First-principles data

We ran DFT-PBE on monoclinic magnesium hafnium tantalum oxide (MgHfTa2O8) (C2, no. 5) (ε_[001] = +0.5%, uniaxial) and found that its lattice constant a is 6.807 Å, its lattice constant b is 10.77 Å, its lattice constant c is 4.967 Å, its density is 8.502 g/cm³, its mean distance to the nearest neighbour is 1.952 Å and its shortest distance from Mg to its first shell of neighbours is 2.100 Å.
When orthorhombic Zr3GeO8 (Immm, no. 71) (ε_[010] = -1%, uniaxial) is calculated with PET-MAD-S 1.6 (machine-learned potential), the volume is 11.8 Å³/atom. Experiment gives unstrained Zr3GeO8 (I-42m) a volume of 10.91 Å³/atom (diffraction).
When cubic zinc telluride (ZnTe) (F-43m, no. 216) ((001) in-plane biaxial strain of +2.4%) is calculated with DFT-HSE06, the calculated smallest direct gap is 1.496 eV. Measurements on unstrained ZnTe (cubic, F-43m) find a band gap of 2.25 eV (300 K).
We ran DFT-PBEsol on rhombohedral magnesium zinc oxide (Mg4Zn3O7) (R3m, no. 160) (ε_biax = +1% in the (0001) plane, all other strains zero) and found that its mean distance to the nearest neighbour is 2.126 Å, its shortest distance from O to its first shell of neighbours is 2.113 Å and its longest distance from O to its first shell of neighbours is 2.152 Å.
When Fe2PtNi5 (P4/mmm) is calculated with DFT-PBEsol, the lattice constant a is 3.573 Å, the lattice constant c is 7.071 Å, the density is 11.04 g/cm³, the mean distance to the nearest neighbour is 2.477 Å, the shortest distance from Ni to its first shell of neighbours is 2.461 Å and the longest distance from Ni to its first shell of neighbours is 2.567 Å.
When tetragonal barium zirconium titanium oxide (Ba2ZrTiO6) (I4mm, no. 107) (with the lattice vectors of Pb2ZrTiO6) is calculated with DFT (LDA) (remark: without LO-TO splitting), the highest zone-center phonon is 832 cm-1.
When monoclinic yttrium scandium indium nitride (Y2ScInN4) (Cm, no. 8) (ε_[100] = -0.75%, uniaxial) is calculated with DFT-PBE, the calculated smallest direct gap is 1.391 eV.
When a sheet of ReSSe (on the lattice of WSSe) is calculated with revPBE, the density of states within about 0.2 eV of the Fermi level is 1.102 states/eV per atom.